How well do first-principles methods describe CsCl-type RuGa?

Formation energy. Calculations give -0.26 eV/atom with optB86b-vdW, -0.26 eV/atom with PBE+SOC, -0.243 eV/atom with rev-vdW-DF2, -0.304 eV/atom with LDA, -0.305 eV/atom with GGA-PBEsol, -0.319 eV/atom with AM05, -0.269 eV/atom with GGA-PBE, -0.244 eV/atom with vdW-DF3-opt2, -0.353 eV/atom with MS2, -0.211 eV/atom with rVV10, -0.325 eV/atom with r²SCAN, -0.27 eV/atom with BEEF-vdW, -0.439 eV/atom with HSE and -0.326 eV/atom with PBE+D3. In the lab it is -70.8 kJ/mol, or -0.367 eV per atom (formation enthalpy, give or take 0.024, by direct synthesis calorimetry) and -70.8 kJ/mol, or -0.3669 eV/atom (formation enthalpy, powder, high-temperature direct synthesis calorimetry).

Volume. Calculations give 12.93 Å³/atom with HSE06+D3, 13.48 Å³/atom with PET-MAD (a learned potential that was trained on r²SCAN), at its own relaxed structure and not DFT's, 13.08 Å³/atom with LDA, 13.92 Å³/atom with PET-OMat-S (machine-learned potential), 14.61 Å³/atom with BLYP, 13.9 Å³/atom with PBE+SOC, 13.41 Å³/atom with PBE0, 14.07 Å³/atom with LAK, 13.68 Å³/atom with rev-vdW-DF2, 13.37 Å³/atom with GGA-PBEsol, 13.49 Å³/atom with r²SCAN, 13.89 Å³/atom with GGA-PBE, 14.08 Å³/atom with revPBE and 13.41 Å³/atom with HSE. Experiment gives 13.64 Å³/atom (diffraction).

Lattice constant a. Calculations give 3.042 Å with revPBE, 2.992 Å with HSE, 2.994 Å with PBE0, 2.997 Å with vdW-DF-cx, 3 Å with r²SCAN, 2.99 Å with r²SCANh, 2.957 Å with HSE06+D3, 3.011 Å with vdW-DF3-opt2, 2.99 Å with GGA-PBEsol, 2.966 Å with LDA, 2.97 Å with HSEsol, 3.029 Å with GGA-PBE, 3.048 Å with RPBE and 3.014 Å with rev-vdW-DF2. In the lab it is 3.01 Å (diffraction).